First-principles data

When orthorhombic Cd4ZnS2Se3 in #44 is calculated with TASK, the computed E_gap is 2.19 eV.
We ran HSE06 on orthorhombic MnAlSn intermetallic in #62 ((001)-plane biaxial strain: +1.6%, cell clamped out of plane) and found that its computed E_gap is 1.72 eV.
When marcasite FeTe2 (4.5 GPa) is calculated with mBEEF, the V/N is 19.7 Å^3/atom. As measured, FeTe2 (Pnnm) at ambient pressure has a volume of 21.44 Å³/atom (diffraction).
When tetragonal vanadium sulfide V3S2 in #139 is calculated with PBEsol+DMFT, the max. long-lived d moment (PM state) is 0.200 μ_B, the largest instantaneous d-shell magnetic moment is 1.872 μ_B and the mass enhancement factor is 1.295.
When ZnAl2SeTe3 in P1 (-1.5% uniaxial strain along [001]) is calculated with r2SCAN+SOC, the V/N is 29.2 Å^3/atom.
We ran PBEsol on rhombohedral molybdenum nitride Mo4N3 in #166 and found that its computed E_gap is 0.00 eV.
When orthorhombic W2Nb intermetallic in #63 (-1.2% (100) biaxial strain) is calculated with HSE06, the average DOS within approximately ±0.2 eV of the Fermi level is 0.342 states/eV per atom, the strain energy is 7.627 meV per atom and the average in-plane stress (tensile positive) is -6.662 GPa.
We ran r2SCAN on Ti in Fm-3m and found that its average DOS within approximately ±0.4 eV of the Fermi level is 1.538 states/eV per atom.
When trigonal molybdenum tungsten aluminum nitride MoW2AlN4 in #156 is calculated with r2SCAN+SOC, the formation energy is -0.47 eV per atom.
When hexagonal BaAg2 intermetallic in #191 is calculated with SOGGA, the average DOS within approximately ±0.4 eV of the Fermi level is 0.442 states/eV per atom.
We ran PBEsol on monoclinic Mg4InGaAs2N8 in #6 and found that its V/N is 12.3 Å^3/atom.
We ran PBEsol on tetragonal sodium silver gallium telluride NaAgGa2Te4 in #82 (-2.25% (001) biaxial strain) and found that its computed E_gap is 0.79 eV.
We ran PBE0 on orthorhombic CuSi2P3 in #44 (3 GPa) and found that its computed lowest direct bandgap is 0.957 eV.
We ran PBEsol on LiBSe2 in I-42d and found that its static k value is 8.5.
When orthorhombic Y2AuAg intermetallic in #38 is calculated with PBEsol (remark: without LO-TO splitting), the highest-frequency Γ mode without LO–TO splitting is 159 cm^-1.
When cubic lanthanum silver silicide La2AgSi in #225 is calculated with HSE06 (remark: doubtful: it includes the strain energy of another functional's geometry), the formation energy is -0.48 eV per atom.
We ran PBEsol+U on CuAgB2S4 in I-4 (+1.2% biaxial strain in the (100) plane) and found that its V/N is 14.9 Å^3/atom.
We ran HSE06 on rhombohedral MgIn2SiO6 in #148 and found that its formation energy is -2.13 eV per atom.
We ran PBEsol on Be2SeTe in I-42d and found that its formation energy is -0.55 eV per atom.
We ran OFR2 on tetragonal Ta2VPt intermetallic in #123 and found that its V/N is 15.9 Å^3/atom.
We ran HISS on rhombohedral yttrium gallium hydride YGaH6 in #166 (+1% (0001) biaxial strain) and found that its computed E_gap is 0.00 eV.
When monoclinic HfZr2GeO8 in #10 is calculated with r2SCAN, the computed E_gap is 2.85 eV.
We ran PET-OMat-S (machine-learned potential) on Ti2RuSi2 in Immm (+0.8% biaxial strain in the (001) plane) and found that its lowest optical-branch frequency at the BZ center (negative for an imaginary mode) is 137.6 cm^-1.
We ran r2SCAN+D3(BJ) on rhombohedral Cd4SSe3 in #160 (-1% (0001) biaxial strain) and found that its computed lowest direct bandgap is 1.080 eV.
We ran HSE06 on tetragonal scandium gold nickel boride ScAu2NiB in #123 and found that its formation energy is -0.17 eV per atom.
When tetragonal WAg2Cu intermetallic in #123 is calculated with SG4 (remark: without LO-TO splitting), the highest-frequency Γ mode without LO–TO splitting is 207 cm^-1.
When CaIrRh in Imma is calculated with MACE-MPA-0 (machine-learned potential), the lowest optical-branch frequency at the BZ center (negative for an imaginary mode) is 62.03 cm^-1.
We ran LDA on trigonal barium gallium arsenide BaGaAs in #156 and found that its formation energy is -0.76 eV per atom.
We ran HSE06 on orthorhombic aluminum oxide Al2O3 in #36 ((001)-plane biaxial strain: +3%, cell clamped out of plane) and found that its computed lowest direct bandgap is 5.641 eV. Measurements on unstrained Al2O3 (R-3c) find a band gap of 8.8 eV.
When cubic TiHfCr4 intermetallic in #216 is calculated with HSE06, the formation energy is 0.66 eV per atom.
We ran PBEsol on orthorhombic Ag4Al intermetallic in #71 and found that its average DOS within approximately ±0.2 eV of the Fermi level is 0.244 states/eV per atom, its shear modulus (VRH average) is 32.67 GPa, its E_VRH is 89.69 GPa, its Voigt-Reuss-Hill Poisson ratio ν_VRH is 0.373, its isotropic aggregate VP is 4.154 km/s and its transverse sound velocity vt of the polycrystalline aggregate is 1.871 km/s.
When La5YAu4In2 in I4mm is calculated with optB86b-vdW (remark: doubtful: the average over energy may be far from the value at the Fermi level itself, and can even change the other way), the average DOS within approximately ±0.4 eV of the Fermi level is 0.927 states/eV per atom.